First-principles data

| Compound | Space group | Method | Remark | Result | observed |
|---|---|---|---|---|---|
| CeN | Fm-3m | r²SCAN+rVV10 | - | atomization energy per atom 6.32 eV atom⁻¹ | cohesive energy 293 kcal/mol (six-coordinate structure) |
| half-Heusler SnPdHf | - | vdW-DF-cx | - | calculated band gap Eg 0.40 eV | - |
| Mn3O4 | I41/amd | DFT (LDA) | without LO-TO splitting | ω_max(Γ) 630 cm-1 | highest zone-centre phonon 660 cm⁻¹ (tetragonal spinel, single crystal, 300 K, Raman scattering) |
| B20 RuGe | P213 | HSEsol | - | calculated band gap Eg 0.60 eV | band gap 0.15 eV (B20 cubic, ceramic, electrical resistivity) |
| SrHfO3 | Pnma | optB86b-vdW | - | unit cell dimension a 5.804 angstrom; cell length b 8.170 angstrom; length of lattice vector c 5.770 angstrom | a = 5.765, b = 8.134, c = 5.752 Å (powder, neutron diffraction, on the paper's own axes) |
| B2 RhSc | - | DFT-r2SCAN | - | formation enthalpy -1.08 eV atom⁻¹ | formation enthalpy -0.979 eV/atom |
| zirconium sulfide (ZrS₃) | P2₁/m, monoclinic | PBE0 | - | highest zone-center phonon frequency with LO-TO splitting 562 cm-1 | - |
| GdIn₃ intermetallic | Pm-3m, cubic | DFT-r2SCAN | - | average volume per atom 25.0 Å^3/atom | - |